DFT results

In the lab, unstrained TaSe2 (P63/mmc) shows a volume of 21.67 Å³/atom (diffraction).
Task: estimate the PBE+D3(BJ) result for 1T-TaSe₂ ((0001) biaxial strain, ε = -3%).
Answer: volume per atom 20.1 Å^3/atom

Q: What does GGA-PBEsol give for Bi2CuSn (Pm)?
A: The volume per atom is 25.5 Å^3/atom.

Task: estimate the GGA-PBE result for InBAl₂N₄ (P3m1, no. 156).
Answer: volume per atom 10.8 Å^3/atom

In experiments on InSb (F-43m), the volume is 33.85 Å³/atom (diffraction).
Task: estimate the PET-OMAD-S+D3(BJ) (machine-learned potential) result for wurtzite InSb.
Answer: volume per atom 33.3 Å^3/atom

When TiO2 (P42/mnm) is measured, the volume is 10.41 Å³/atom (diffraction).
Task: estimate the GGA-PBEsol result for pyrite-type TiO2 (Pa-3).
Answer: volume per atom 9.5 Å^3/atom

Experimentally, ReSTe (F-43m) at ambient pressure has a volume of 21.19 Å³/atom (diffraction).
Q: What does PBE+D3(BJ) give for ReSTe (R3m, no. 160) (at p = 2 GPa)?
A: The volume per atom is 19.1 Å^3/atom.

Task: estimate the MACE-MPA-0 (machine-learned potential) result for LiLaHfZrO₆ (I4̄, no. 82).
Answer: volume per atom 13.5 Å^3/atom

Task: estimate the PET-OMAD-S (machine-learned potential) result for Zr₃Si₅C₈ (P4̄, no. 81).
Answer: volume per atom 12.3 Å^3/atom

Q: What does PET-OMat-S (machine-learned potential) give for MAB phase Mo₂AlB₂ (Cmmm, no. 65)?
A: The volume per atom is 11.1 Å^3/atom.

Q: What does rVV10 give for SnMgSe2 (P-6m2)?
A: The volume per atom is 33.0 Å^3/atom.

Q: What does GGA-PBE give for Cr₃GeO₈ (Pmmm, no. 47)?
A: The volume per atom is 9.7 Å^3/atom.

Q: What does PET-MAD-S 1.6 (machine-learned potential) give for Ga₂Al₂NP₃ (Fmm2, no. 42)?
A: The volume per atom is 17.5 Å^3/atom.

Experimentally, Ag (Fm-3m) at ambient pressure has a volume of 17.05 Å³/atom (293 K, diffraction).
Q: What does GFN1-xTB (tight binding) give for Ag (Fm3̄m, no. 225) (at p = 2 GPa)?
A: The volume per atom is 18.6 Å^3/atom.

Q: What does PET-OMat-S (machine-learned potential) give for GaAlNP (P3m1, no. 156)?
A: The volume per atom is 15.9 Å^3/atom.

Q: What does PET-OMat-S (machine-learned potential) give for NbMoN2 (P-3m1)?
A: The volume per atom is 10.6 Å^3/atom.

Task: estimate the GGA-PBE result for Hg2SSe (P3m1) (+3% biaxial strain in the (0001) plane).
Answer: volume per atom 29.7 Å^3/atom

Experiment gives unstrained TaN (P-6m2) a volume of 10.78 Å³/atom (diffraction).
Q: What does GGA-PBE give for theta-TaN (P-6m2) (+2.4% biaxial strain in the (0001) plane)?
A: The volume per atom is 11.4 Å^3/atom.

Task: estimate the PET-OMAD-S (machine-learned potential) result for Al₆PAs₅ (P3m1, no. 156).
Answer: volume per atom 22.5 Å^3/atom

When Si3N4 (P63/m) is measured, the volume is 10.42 Å³/atom (diffraction).
Task: estimate the GGA-PBE result for willemite-II Si₃N₄ (I4̄3d, no. 220).
Answer: volume per atom 9.8 Å^3/atom

In experiments on SnO2 (P42/mnm), the volume is 11.92 Å³/atom (diffraction).
Q: What does GGA-PBE give for rutile SnO₂ (P4₂/mnm, no. 136)?
A: The volume per atom is 12.6 Å^3/atom.

Experiment gives unstrained RbAlO2 (Fd-3m) a volume of 15.47 Å³/atom (diffraction).
Q: What does SevenNet-l3i5+D3(BJ) (machine-learned potential) give for RbAlO₂ (Pna2₁, no. 33) ((001) biaxial strain, ε = -3%)?
A: The volume per atom is 15.3 Å^3/atom.

Task: estimate the GGA-PBEsol result for GeBiSbS₄ (I4̄m2, no. 119) (at p = 2 GPa).
Answer: volume per atom 22.4 Å^3/atom

Task: estimate the GGA-PBEsol result for GeTiO₃ (P4mm, no. 99).
Answer: volume per atom 12.3 Å^3/atom

Experimentally, unstrained Ag2PdP2O7 (C2/c) has a volume of 13.71 Å³/atom (293 K, diffraction).
Task: estimate the GGA-PBE result for Ag₂PdP₂O₇ (C2/c, no. 15) ((010) biaxial strain, ε = +2%).
Answer: volume per atom 14.6 Å^3/atom

In experiments on BP (F-43m), the volume is 11.68 Å³/atom (diffraction).
Q: What does GFN1-xTB (tight binding) give for zinc-blende BP (F-43m)?
A: The volume per atom is 12.0 Å^3/atom.

Task: estimate the GGA-PBE result for Pd₂GeSi (Pmn2₁, no. 31) ((001) biaxial strain, ε = +1.5%).
Answer: volume per atom 16.2 Å^3/atom

Task: estimate the optB88-vdW result for HfTiN (Cmmm, no. 65) (-1.5% uniaxial strain parallel to [100]).
Answer: volume per atom 13.7 Å^3/atom

Q: What does PBE+D3(BJ) give for Cs₂ClBr (P4/mmm, no. 123) ((001) biaxial strain, ε = +2.4%)?
A: The volume per atom is 39.0 Å^3/atom.

Q: What does GGA-PBE give for HfWSi₄ (Amm2, no. 38)?
A: The volume per atom is 15.3 Å^3/atom.

Task: estimate the PBE+D3(BJ) result for InVN₂Cl₂ (Cm, no. 8).
Answer: volume per atom 18.7 Å^3/atom

Task: estimate the MACE-MPA-0 (machine-learned potential) result for GeSiO4 (P-3m1).
Answer: volume per atom 19.2 Å^3/atom

In the lab, unstrained SrTiO3 (Pm-3m) shows a volume of 11.91 Å³/atom (diffraction).
Q: What does MACE-MPA-0 (machine-learned potential) give for SrTiO3 (Amm2) (-1% biaxial strain in the (010) plane)?
A: The volume per atom is 12.2 Å^3/atom.